First-principles data

bond-order (force field) predicts that Cd2SeTe (P3m1) (ε_biax = +1.5% in the (0001) plane) has an E(ε) − E(0) of 3.659 meV/atom and a half-trace of the in-plane stress tensor (compression negative) of 1.229 GPa.
EAM (force field) predicts that CoAgCu (P3m1) (remark: not the ground state) has an atomic volume of 13.7 A^3/atom.
CHGNet 0.3.0 (machine-learned potential) gives zinc blende ZnS (F-43m) (remark: without LO-TO splitting) a highest phonon wavenumber at q = 0 (without LO–TO splitting) of 228 cm⁻¹. In experiments on it, the highest zone-centre phonon is 278 cm⁻¹ (at 16 K, by Raman scattering).
DFT (r2SCAN) predicts that PbTiO3 (P4mm) (+3.6% biaxial strain in the (001) plane, other dimensions held) has an E(ε) − E(0) of 31.18 meV/atom and a half-trace of the in-plane stress tensor (compression negative) of 10.16 GPa.
DFT-PBE gives Ag2Cu3Cl4Br (R3m) a cell length a of 3.941 angstrom, a c of 51.52 angstrom, a mass density of 4.515 g/cm³ and an average nearest-neighbor distance of 2.416 angstrom.
DFT-PBEsol predicts that AgPd2AuIn2 (P3m1) (ε_biax = +1.6% in the (11-20) plane) (remark: doubtful) has a d_max from Ag to its first coordination shell of 3.440 angstrom.
DFT (r2SCAN) gives LiHgC12 (P6/mmm) (remark: doubtful: it relaxed to a cell whose proportions differ from the given one's by over 8%) an atomic volume of 12.0 A^3/atom.
GFN1-xTB (tight binding) predicts that W4SSe7 (Pm) (ε_biax = -0.5% in the (001) plane) has an atomic volume of 18.4 A^3/atom.
LAK predicts that Mn2AlP (P21) has a density of electronic states g(E) within roughly 0.2 eV on either side of the Fermi level of 0.382 states/eV per atom, an electron spin polarization in an energy window around EF of -44.64 % and a maximum local spin moment of 2.466 μB.
DFT-PBEsol predicts that Ru2CoNiAl4 (Cmmm) (ε_biax = -1% in the (001) plane) has a density of electronic states g(E) within roughly 0.2 eV on either side of the Fermi level of 0.479 states/eV per atom, an E(ε) − E(0) of 2.802 meV/atom and a half-trace of the in-plane stress tensor (compression negative) of -3.524 GPa.
DFT-PBE predicts that hcp Au (P63/mmc) (+5.4% shear strain between [1-100] and [0001]) has a minimum optical phonon frequency ω_min at the Γ point (imaginary modes negative) of 30.40 cm⁻¹.
rev-vdW-DF2 gives GeV2C2Sn (P3m1) a mass density of 5.581 g/cm³, an average nearest-neighbor distance of 2.100 angstrom, a cell length a of 3.146 angstrom, a c of 11.01 angstrom and an average first-shell bond length around the V site of 1.938 angstrom.
DFT (r2SCAN) predicts that Na2MgCoF7 (Imma) has a calculated band gap on the k-point mesh, which may exceed the true gap (0 if below 0.1 eV) of 1.17 eV.
r2SCAN+rVV10 gives Sb2SeTe2 (R3m) (remark: doubtful: it includes the strain energy of another functional's geometry) an energy difference ΔE with respect to the C2/m phase of -15.90 meV/atom.
DFT (r2SCAN) gives YSc2Ga2N5 (Imm2) (uniaxial strain ∥ [001]: -1.6%) a cell length a of 3.158 angstrom, a b-axis length of 4.618 angstrom, a c of 15.51 angstrom, a mass density of 5.700 g/cm³, an average nearest-neighbor distance of 2.166 angstrom and a minimum first-shell coordination distance d_min of Y of 2.280 angstrom.
AM05 gives LaVO3 (R-3c) ([11-20]–[1-100] shear strain: +3%) a magnetic moment per atom of 0.40 Bohr magnetons per atom.